LiGaSSe, 2D form by GGA-PBE → mean distance to the nearest neighbour 2.469 Å, height between the outermost atoms 5.686 Å, lattice constant a 3.486 Å, mean distance from the Li site to its 4 nearest neighbours 2.655 Å
ordered GaTe0.5Se0.5 in P-3m1, +2% biaxial strain in the (0001) plane, other dimensions held by HSE06@PBE → calculated band gap 0.7 eV [measured: GaTe0.5Se0.5 (alloy, monoclinic, C2/m): band gap 1.8 eV (nanostructure, photoluminescence)]
AuAg2In3 in Amm2 by SevenNet-0 (machine-learned potential) (remark: without LO-TO splitting) → highest zone-center phonon 148 cm-1
HfTe2, sheet, +3% biaxial strain in its plane by GGA-PBE → lowest optical phonon at the zone centre (negative if imaginary) 76.76 cm⁻¹
DyCo2SnGe in I4mm by PET-OMat-S (machine-learned potential) → lowest optical phonon at the zone centre (negative if imaginary) 93.64 cm⁻¹
InSnTe2 in P4/mmm, -1% biaxial strain in the (001) plane by GGA-PBEsol (remark: without LO-TO splitting) → highest zone-center phonon 100 cm-1
WP2 in Cmc21, -2.4% biaxial strain in the (001) plane by GGA-PBE → longest distance from W to its first shell of neighbours 2.496 Å, strain normal to the (001) plane 1.773 %
RbAgIn2Br8 in P-1, at 1 GPa by HSE06@PBE → calculated smallest direct gap 2.002 eV
VPtSe4 in P2/m, on the lattice of VPtS4 by LDA → density of states within about 0.2 eV of the Fermi level 0.537 states/eV per atom, spin polarisation near the Fermi level 52.60 %, largest spin moment on one atom 1.005 μB
TaW in P4/nmm by GGA-PBEsol (remark: doubtful: it includes the strain energy of another functional's geometry) → formation energy -0.1 eV/atom
Mg2CdPb in Pmm2, -2% biaxial strain in the (100) plane by MACE-MPA-0 (machine-learned potential) → volume 24 Å³/atom
Pt2NiAg2Cu7 in Pmm2 by r2SCAN+rVV10 → formation energy 0.0 eV/atom